DFT results

Y₄Ru₃Cl₂ (#139) by r²SCAN+rVV10 -> current spin polarisation (positive for majority spin) 0.0 %, v_F (rms) 5.45 10⁵ m/s, resistivity–mean free path product 26.4 10⁻¹⁶ Ω m², ρ × λ (best axis) 17.8 10⁻¹⁶ Ω m², highest Drude plasma frequency along any direction 4.12 eV, plasma frequency anisotropy (ω_p,max − ω_p,min) 3.62 eV
RbGeBr3 (R-3c) by r²SCAN+rVV10 -> net magnetic moment μ 0.00 Bohr magnetons per atom
ThHfO₄ (#14) by DFT-r2SCAN -> calculated energy gap 5.15 eV
SnSb2 (P-3m1) by DFT-r2SCAN -> flat-surface solar absorptance 10 %, −Re(ε)/Im(ε) at a wavelength of 300 nm 4.74, R at 300 nm 86 %, visible light transmission (VLT) at 10 nm film thickness 18 %, reflectance difference between polarizations at 300 nm 1 points
GeIBr (#62) by DFT-r2SCAN -> electronic contribution to the dielectric constant 5.95, wavenumber of the lowest optical phonon at the Γ point -37 cm^-1, highest zone-centre vibrational frequency including the LO shift 188 cm^-1
Lu₃Sc₂Ga₃O₁₂ (#230) by DFT-r2SCAN -> formation energy from the elements -3.22 eV/atom
MgS2 (Pa-3) by DFT-r2SCAN -> calculated energy gap 2.81 eV
Li₆Zr₄S₁₁ (#12) by DFT-HSE06 -> calculated energy gap 2.03 eV
Hg₄TaCl₆ (#12) by r²SCAN+rVV10, from the optical spectrum -> intraband plasma energy ħω_p 3.92 eV
Na2(BF4)(BH4) (Amm2) by DFT-r2SCAN -> mass per unit volume 1.85 g/cm3, cohesive energy 4.04 eV/atom
SrCaIBr₃ (#7) by DFT-HSE06 -> calculated smallest direct band-gap energy E_g,dir 5.23 eV, calculated electronic band gap E_g with SOC included 5.01 eV
indium oxyhydroxide (InO(OH)) (#36) by DFT-r2SCAN -> net magnetic moment μ 0.00 Bohr magnetons per atom
ordered LiBr₀.₇₅Cl₀.₂₅ (#121) by r²SCAN+rVV10 -> formation energy from the elements -1.81 eV/atom
Y₇In₃C₂ (#65) by DFT-r2SCAN -> net magnetic moment μ 0.00 Bohr magnetons per atom
CsBeH3 (Pnma) by r²SCAN+rVV10 -> mass per unit volume 2.90 g/cm3, energy relative to competing phases 24 meV/atom, cohesive energy 2.65 eV/atom
RbPd₄H₃ (#123) by DFT-PBEsol -> net magnetic moment μ 0.00 Bohr magnetons per atom
ThGe2 (Cmmm) by phonons alone in PBEsol, at 300 K -> electron λ_mfp(300 K) 6.9 nm
LiCuSn (#194) by DFT-PBE -> mass per unit volume 6.07 g/cm3, energy relative to competing phases 36 meV/atom, cohesive energy 2.99 eV/atom, DOS at the Fermi level 0.28 per eV per atom
Na₃Pb₂La₃Se₈ (#21), temperature: 300, doping: 18 by DFT-r2SCAN -> inertial effective mass at 300 K for electron doping of 10¹⁸ cm⁻³ 0.34 m_0, Fermi surface complexity factor at an electron concentration of 10¹⁸ cm⁻³ and 300 K 2.6, maximum n-type power factor at 300 K (τ = 10 fs) 9.5 μW/(cm K²), (S²σ)_max for electron doping along the highest-PF axis (CRTA, τ = 10 fs, T = 300 K) 14.8 μW/(cm K²), best-to-worst-axis S²σ ratio at 300 K, at the electron concentration that maximises the best-axis S²σ 88.2, conductivity mass m_cond at 300 K and a hole density of 10¹⁸/cm³ 0.38 m_0
Zn2SiS4 (I-4) by DFT-HSE06 -> net magnetic moment μ 0.00 Bohr magnetons per atom
Mn₃GeS₄ (#221) by DFT-r2SCAN -> mass per unit volume 4.28 g/cm3, energy relative to competing phases 82 meV/atom, cohesive energy 4.01 eV/atom
B2 RuAl (Pm-3m) by DFT-r2SCAN -> volume 13.3 Å^3/atom; vs experiment: volume = 13.39 Å³/atom (diffraction)
NaCaIBr₂ (#12) by r²SCAN+rVV10 -> conduction-band effective mass 0.80 m_0
ScZr₃N₄ (#221) by anisotropic Eliashberg theory in PBEsol -> critical temperature within the anisotropic Migdal–Eliashberg formalism 3.5 K